NbTaZrN3 (No. 44) / DFT-r2SCAN / electronic density of states near the Fermi level (within about 0.2 eV): 0.327 states/eV per atom
PtHfSe4 (No. 164) / PBE+D3(BJ) / electronic density of states near the Fermi level (within about 0.2 eV): 0.131 states/eV per atom
BiGaFe6 (No. 187) / r2SCAN+rVV10 / electronic density of states near the Fermi level (within about 0.2 eV): 0.532 states/eV per atom / spin polarization near E_F: -38.03 % / maximum site-projected spin moment: 2.746 μ_B
TaHfTe4, free-standing 2D crystal / DFT-PBE / electronic density of states near the Fermi level (within about 0.2 eV): 0.494 states/eV per atom
Ga2Ta3 (No. 127) / DFT-r2SCAN / electronic density of states near the Fermi level (within about 0.2 eV): 0.292 states/eV per atom
MoTiB4 (No. 47) / DFT-PBE / electronic density of states near the Fermi level (within about 0.2 eV): 0.335 states/eV per atom
CdPbH4 (No. 123) / DFT-PBE / electronic density of states near the Fermi level (within about 0.2 eV): 0.110 states/eV per atom
FeScGe (No. 189) / DFT (LDA) / electronic density of states near the Fermi level (within about 0.2 eV): 1.153 states/eV per atom / spin polarization near E_F: -54.64 % / maximum site-projected spin moment: 1.573 μ_B; vs lab value: ordered moment = 0.53 μB (hexagonal Fe2P-type, single crystal, for Fe, 4 K, single-crystal neutron diffraction)
Pt2SnSe6 (No. 164) / DFT (LDA) / electronic density of states near the Fermi level (within about 0.2 eV): 0.135 states/eV per atom
B1 indium(III) nitride, +1.5% (001) biaxial strain, out-of-plane dimension fixed / RPBE (remark: doubtful) / electronic density of states near the Fermi level (within about 0.2 eV): 0.029 states/eV per atom
CrMoSi2 (No. 4), -0.8% biaxial strain parallel to (100) / DFT-r2SCAN / electronic density of states near the Fermi level (within about 0.2 eV): 0.803 states/eV per atom / E_strain: 2.381 meV per atom / direction-averaged in-plane stress σ_ip (positive for tension): -3.699 GPa
WC-type molybdenum monophosphide / AM05 / electronic density of states near the Fermi level (within about 0.2 eV): 0.380 states/eV per atom / mean Fermi speed: 6.371 10⁵ m/s